First-principles data

half-Heusler TiRhSb by r²SCAN, of the electrons alone, at long wavelengths => double refraction 0.000, optical index n 4.148
ScInS2 (space group R-3m) by r²SCAN, of the electrons alone, at long wavelengths => double refraction 0.223, optical index n 3.130
MgTa2O6 (space group P42/mnm) by HSE06, of the electrons alone, at long wavelengths => double refraction 0.090, optical index n 2.087 [experimental value: refractive index = 2.07 (in the basal plane, direct focusing in a polarizing microscope)]
LuTiO3I (space group C2/m) by r²SCAN, of the electrons alone, at long wavelengths => double refraction 0.167, optical index n 2.106
ZrSeS2 (space group P2_1/m) by r²SCAN, of the electrons alone => double refraction 0.622, optical index n 2.864
AsTeI (space group Pnma) by r²SCAN, of the electrons alone, at long wavelengths => double refraction 1.089, optical index n 3.638
NaBeH3 (space group R-3c) by HSE06, of the electrons alone, at long wavelengths => double refraction 0.010, optical index n 1.584
NaLi2Al3F12 (space group C2/c) by r²SCAN, of the electrons alone, at long wavelengths => double refraction 0.010, optical index n 1.296